Simulation summary

formula	symmetry	system	theory	mean atomic volume [Å^3/atom]	lab value
Mg3ZnSn2O8	R-3m	-0.8% uniaxial strain along [0001]	rigid-ion Morse (force field)	11.5	-
marcasite-type ruthenium diphosphide	Pnnm	+1% uniaxial strain parallel to [100]	DFT-LDA	14.2	unstrained RuP2 (Pnnm): volume 14.42 Å³/atom (diffraction)
GaAl6P7	R3m	-	MACE-MPA-0 (machine-learned potential)	20.7	-
trigonal Co$_{10}$NiCu	P3m1	-	DFT (PBE)	11.0	-
orthorhombic Na$_{5}$LiS$_{6}$	Amm2	-	SevenNet-0+D3(BJ) (machine-learned potential)	20.3	-
tetragonal TaNi$_{2}$	I4/mmm	10 GPa	DFT (PBE)	12.6	TaNi2 (I4/mmm) at ambient pressure: volume 13.11 Å³/atom (diffraction)
Mn2AsP2	P63/mmc	+0.75% biaxial strain in the (11-20) plane	rev-vdW-DF2	13.0	-
monoclinic Mg$_{10}$Al$_{3}$Tl	Cm	-	PET-MAD-S 1.6 (machine-learned potential)	21.6	-
WMoS2Te2	P3m1	-2% biaxial strain in the (0001) plane	PET-OMAD-S+D3(BJ) (machine-learned potential)	18.9	-
L12 YPd3	Pm-3m	-	r2SCAN meta-GGA	17.2	volume 16.83 Å³/atom (diffraction)
wurtzite magnesium telluride	-	+2% uniaxial strain parallel to [1$\bar{1}$00]	r2SCAN+rVV10	33.6	unstrained MgTe (P63mc): volume 32.42 Å³/atom (diffraction)
YScGaN3	P3m1	-	DFT (PBEsol)	11.6	-
tetragonal LaCuTi$_{2}$O$_{6}$	P4/mmm	-	r2SCAN+D3(BJ)	11.5	-
TeSe3	P4/mmm	+0.8% uniaxial strain along [001]	r2SCAN meta-GGA	24.9	-
rhombohedral SrLa$_{2}$TiO$_{6}$	R32	-	DFT (PBEsol)	16.9	-
ScSn3Si4	Pm-3m	-0.75% biaxial strain in the (001) plane	DFT (PBE)	22.0	-
tetragonal Cd$_{2}$ZnTe$_{3}$	I$\bar{4}$m2	2 GPa	BLYP	34.6	-
tetragonal KLaCr$_{2}$O$_{6}$	P4/mmm	4 GPa	DFT (PBE)	11.2	-
cubic rubidium trifluorozincate	-	(110)-plane biaxial strain: +1%	PET-OMAD-S (machine-learned potential)	14.0	unstrained RbZnF3 (P63/mmc): volume 14.50 Å³/atom (diffraction)
B2 CoAl	Pm-3m	-	r2SCAN meta-GGA	11.2	-
tetragonal LaRhSn$_{3}$	I4mm	-	rev-vdW-DF2	26.2	-
orthorhombic TaTi$_{2}$RuSi$_{4}$	Pmmm	-	DFT (PBEsol)	14.2	-
rhombohedral Cd$_{3}$SSe$_{2}$	R3	(0001)-plane biaxial strain: +3%	PET-OMAD-S (machine-learned potential)	27.9	-
orthorhombic ordered Sn$_{0.5}$Ge$_{0.5}$O$_{2}$	Cmmm	-0.8% uniaxial strain parallel to [100]	PET-MAD-S 1.6+D3(BJ) (machine-learned potential)	10.6	-
ferroelectric lithium metaniobate	-	-	PET-OMAD-S (machine-learned potential)	10.5	volume 10.62 Å³/atom (300 K, diffraction)
orthorhombic Cr$_{2}$WMoN$_{4}$	Pmm2	(001)-plane biaxial strain: +0.75%	DFT (PBEsol)	9.2	-
trigonal MgZn$_{2}$O$_{3}$	P$\bar{3}$m1	3 GPa	rigid-ion Morse (force field)	9.1	-
β-tridymite silicon(IV) oxide	-	(0001)-plane biaxial strain: +1%	DFT (PBEsol)	17.3	unstrained SiO2 (P63/mmc): volume 15.23 Å³/atom (diffraction)
monoclinic YSc$_{2}$N$_{3}$	C2/m	(001)-plane biaxial strain: +1.5%	DFT-LDA	12.2	-
rhombohedral SrCu$_{4}$As$_{2}$	R$\bar{3}$m	(0001)-plane biaxial strain: -1%	MACE-MPA-0 (machine-learned potential)	17.0	unstrained SrCu4As2 (R-3m): volume 17.08 Å³/atom (diffraction)
cinnabar-type mercury(II) selenide	P3$_{1}$21	-	PET-MAD-S 1.6 (machine-learned potential)	28.0	HgSe (F-43m): volume 27.98 Å³/atom (diffraction)
GaTaSe4	Cmmm	-	DFT (PBE)	24.7	-